DFT results

Compound & Symmetry & Case & Functional & Remark & ΔHf [eV/atom] & observed \\
\hline
Nb₃Te₀.₅Pt₀.₅ & Pm-3n & disordered solid solution & r2SCAN & - & -0.32 & - \\
RhSbS & P2₁3 & - & r2SCAN & - & -0.68 & - \\
Ga₀.₇₃₃Mn₀.₂₆₇Sb & F-43m & disordered solid solution & r2SCAN+rVV10 & - & -0.10 & - \\
Cu₂ZnSn₀.₂₅Ge₀.₇₅S₄ & Pmn2₁ & disordered solid solution & r2SCAN & - & -0.56 & - \\
Sc₀.₅Ti₀.₅N & Fm-3m & disordered solid solution & r2SCAN & Its Ti was calculated without spin, though such an ion may have a moment. In our three tests the state with spin was the lower, so these values may be a wrong state's & -2.05 & - \\
LaRhSn & P-62m & - & r2SCAN & - & -0.94 & - \\
Ni0.75Co0.25TiO3 & R-3 & random alloy & r2SCAN+U & - & -2.49 & - \\
YPd2In & Fm-3m & - & r2SCAN & - & -0.87 & - \\
Cu₀.₃₅Ag₀.₆₅GaTe₂ & I-42d & disordered solid solution & r2SCAN+rVV10 & - & -0.30 & - \\
AgRuF₇ & P2₁/c & - & r2SCAN+rVV10 & - & -1.77 & - \\
BaSiO3 & P212121 & - & r2SCAN & - & -3.23 & formation enthalpy -1623.6 kJ/mol, or -3.3655 eV/atom (298 K) \\
Pt₃AlO₈ & R-3m & - & r2SCAN+rVV10 & - & -1.05 & - \\
HfTi₅N₅ & C2/m & - & r2SCAN & - & -1.81 & - \\
CuAl₀.₇₅Ga₀.₂₅S₂ & I-42d & disordered solid solution & r2SCAN & - & -0.91 & - \\
Ni0.233Co0.767Al & Pm-3m & random alloy & r2SCAN & - & -0.56 & - \\
MgCd3Te4 & I-42m & - & r2SCAN+rVV10 & - & -0.64 & - \\
CuTa₂(P₂O₇)₃ & P2₁/c & - & r2SCAN & - & -2.42 & - \\
Zn₀.₅Mg₀.₅V₂O₄ & I4₁/a & disordered solid solution & r2SCAN+U & - & -2.52 & - \\
(Sb₀.₇₅In₀.₂₅)₂S₃ & Pnma & disordered solid solution & r2SCAN+rVV10 & The cell didn't keep the structure that is given, since its atoms moved up to 1.0 Å from their sites, the atoms of one kind of site moved 0.91 Å together and it was strained by 12%, so its values are those of a distorted form & -0.39 & - \\
SrGa₁.₅Al₂.₅O₇ & C2/c & disordered solid solution & r2SCAN & - & -2.93 & - \\
wurtzite-stannite Cu₂MgSiSe₄ & - & - & r2SCAN & - & -0.64 & - \\
Nb0.5Tb0.5B2 & P6/mmm & random alloy & r2SCAN & - & -0.72 & - \\
Ru₀.₂₅Ag₀.₇₅ & P6₃/mmc & disordered solid solution & r2SCAN & - & 0.35 & - \\
CuIn₀.₆₅Al₀.₃₅Te₂ & I-42d & disordered solid solution & r2SCAN+rVV10 & - & -0.35 & - \\
CdZnTe (88.6% Cd) & F-43m & disordered solid solution & r2SCAN+rVV10 & - & -0.52 & - \\
LaTi0.25Cr0.75O3 & Pnma & random alloy & r2SCAN+U & - & -3.29 & - \\
Co₂₁Ga₀.₅Cr₁.₅B₆ & Fm-3m & disordered solid solution & r2SCAN & - & -0.09 & - \\
CdCl2 & P-3m1 & - & r2SCAN+rVV10 & - & -1.43 & CdCl2 (R-3m): formation enthalpy -391 kJ/mol (298 K, thermochemical tables) \\
In₆W₀.₂₅Te₀.₇₅O₁₂ & R-3 & disordered solid solution & r2SCAN & - & -1.77 & - \\
Zn(V₀.₂₅Fe₀.₇₅)₂O₄ & Fd-3m & disordered solid solution & r2SCAN+U & - & -1.86 & - \\
Ge₀.₉₃₈Mg₀.₀₆₂Se & Pnma & disordered solid solution & r2SCAN+rVV10 & - & -0.27 & - \\
Nb2Al0.25In0.75C & P63/mmc & random alloy & r2SCAN & - & -0.54 & - \\